Computed values

formula & symmetry & case & theory & remark & result & measured \\
\hline
CaB$_{2}$SiO$_{6}$ & R$\bar{3}$ & - & PBEsol & - & average electron effective mass 1.78 m₀ & - \\
ZrHfGe$_{2}$O$_{8}$ & I$\bar{4}$m2 & (100) in-plane biaxial strain of +1.6%, no out-of-plane cell relaxation & DD-r²SCANH & - & computed band-gap energy 7.1 eV & - \\
delafossite InAgO$_{2}$ & - & -1.2% strain applied along the [1$\bar{1}$00] axis & r2SCAN & without LO-TO splitting & highest optical phonon frequency at Γ 614 cm⁻¹ & unstrained InAgO2 (3-layer polytype, R-3m): highest zone-centre phonon = 614 cm⁻¹ (powder, Raman) \\
Y$_{3}$MgN & Pm$\bar{3}$m & -3% (001) biaxial strain & r2SCAN & - & volume 22 Å3/atom & - \\
TiCu$_{3}$ & Fm$\bar{3}$m & - & LDA & - & average DOS within approximately ±0.2 eV of the Fermi level 0.721 states/eV per atom; mean Fermi velocity ⟨v$_{F}$⟩ 3.360 10⁵ m/s & - \\
Sn$_{2}$AlGeC$_{3}$N & Pm & - & HISS & - & highest zone-center phonon frequency of the computed cell 776.7 cm⁻¹; formation energy referenced to the Pm phases of AlSn$_{3}$C$_{3}$N and AlGe$_{3}$C$_{3}$N 5.202 meV/atom & - \\
Ta2V3Ni & R-3m & - & HSE06 & - & lowest zone-center optical phonon frequency (negative if imaginary) 120.3 cm⁻¹ & - \\
TiTa2C2 & Immm & - & PBEsol & without LO-TO splitting & highest optical phonon frequency at Γ 673 cm⁻¹ & - \\
ZrSn2S4Se2 & P3m1 & at 1 GPa & r²SCAN+D3(BJ) & - & lowest zone-center optical phonon frequency (negative if imaginary) 25.11 cm⁻¹ & - \\
Li3TaS3Te & R3m & - & SevenNet-0 (machine-learned potential) & without LO-TO splitting & highest optical phonon frequency at Γ 426 cm⁻¹ & - \\
HfW$_{2}$Si$_{2}$C$_{5}$ & P3m1 & - & SCAN+rVV10 & - & formation energy per atom 0.2 eV per atom & - \\
ZnPt$_{3}$CaSr & R3m & +0.75% strain applied along the [1$\bar{1}$00] axis & r2SCAN & without LO-TO splitting & highest optical phonon frequency at Γ 217 cm⁻¹ & - \\
SnCuAu$_{2}$Sr & I$\bar{4}$m2 & - & LDA & - & average DOS within approximately ±0.2 eV of the Fermi level 0.419 states/eV per atom & - \\
In$_{3}$Ca & Pm$\bar{3}$m & - & HSE06 & - & average DOS within approximately ±0.2 eV of the Fermi level 0.433 states/eV per atom; shear modulus (VRH average) 21.68 GPa; E$_{VRH}$ 54.87 GPa; C$_{11}$ 62.34 GPa; C$_{12}$ 27.26 GPa; C$_{44}$ 24.99 GPa & - \\
Hf3TaO & Pm-3m & - & HISS+SOC & - & volume 17 Å3/atom & - \\
Sc$_{3}$As$_{2}$S & P$\bar{3}$m1 & +3.6% (0001) biaxial strain & PET-OMAD-S (machine-learned potential) & - & lowest zone-center optical phonon frequency (negative if imaginary) 113.5 cm⁻¹ & - \\
Ga$_{2}$AuAlBa & Imm2 & - & r2SCAN & - & λ$_{ep}$ 0.515; electronic mean free path at T = 300 K 7.049 nm & - \\
Sr$_{4}$GeTeI$_{2}$ & P2/m & +3% strain applied along the [100] axis & r2SCAN & - & volume 40 Å3/atom & - \\
SnCdO$_{3}$ & P2$_{1}$/m & - & r2SCAN & - & computed band-gap energy 1.4 eV & SnCdO3 (Pnma): optical gap = 3.0 eV (at an unstated temperature) \\
Ca2Zr2PbGeO10 & P1 & - & SevenNet-l3i5 (machine-learned potential) & - & volume 14 Å3/atom & - \\
CuLaO$_{2}$ & Pmma & - & vdW-DF2 & without LO-TO splitting & highest optical phonon frequency at Γ 559 cm⁻¹ & CuLaO2 (3-layer polytype, R-3m): highest zone-centre phonon = 652 cm⁻¹ (powder, Raman) \\
TlKO$_{2}$ & P6$_{3}$/mmc & - & PBEsol & doubtful & average electronic part of the relative permittivity 4.974; polarization-averaged long-wavelength refractive index 2.230 & - \\
MnCuCaGe$_{2}$ & I$\bar{4}$m2 & - & PBEsol & - & average DOS within approximately ±0.2 eV of the Fermi level 0.561 states/eV per atom; spin polarization near the Fermi level -6.43 %; shear modulus (VRH average) 45.97 GPa; E$_{VRH}$ 116.0 GPa; C$_{11}$ 142.1 GPa; C$_{12}$ 29.29 GPa & - \\
NbTiC & R3m & - & PET-OMAD-S (machine-learned potential) & - & shear modulus (VRH average) 51.75 GPa; E$_{VRH}$ 140.6 GPa; C$_{11}$ 310.0 GPa; C$_{12}$ 102.9 GPa; C$_{13}$ 112.9 GPa; C$_{33}$ 222.9 GPa & - \\
Mg3N2 & P63/mmc & -1.5% biaxial strain in the (0001) plane & SevenNet-0 (machine-learned potential) & without LO-TO splitting & highest optical phonon frequency at Γ 654 cm⁻¹ & - \\
PtSiP$_{2}$ & P$\bar{4}$m2 & - & PET-OMat-S (machine-learned potential) & - & bulk modulus B 115 GPa & - \\
Cs2TiF4Cl2 & C2/m & +0.8% biaxial strain in the (001) plane & PBEsol & - & lattice constant a 11.34 Å; unit-cell edge length b 6.907 Å; c 7.122 Å; mass density 3.195 g/cc; average nearest-neighbor distance 2.248 Å; distance from fluorine to the closest atom in its first coordination shell 1.854 Å & - \\
beta-ZrBaF$_{6}$ & - & -1.5% (001) biaxial strain & HSE06 & - & longest center-to-vertex distance in the Zr coordination polyhedron 2.211 Å; (001) out-of-plane strain 1.900 % & - \\
In$_{3}$P$_{2}$As & Pmn2$_{1}$ & - & GFN1-xTB (tight binding) & - & bulk modulus B 62 GPa & - \\
TiHfCAs & P-6m2 & - & r2SCAN & - & mass density 8.911 g/cc; average nearest-neighbor distance 2.359 Å; lattice constant a 3.345 Å; c 12.05 Å; Hf-site bond length averaged over the 3 nearest neighbours 2.287 Å & - \\
NbVC$_{2}$ & R$\bar{3}$m & - & MS2 & doubtful: it includes the strain energy of another functional's geometry & formation energy per atom -0.5 eV per atom & - \\
YLaSbTe & R3m & - & HSE06 & without LO-TO splitting & highest optical phonon frequency at Γ 168 cm⁻¹ & - \\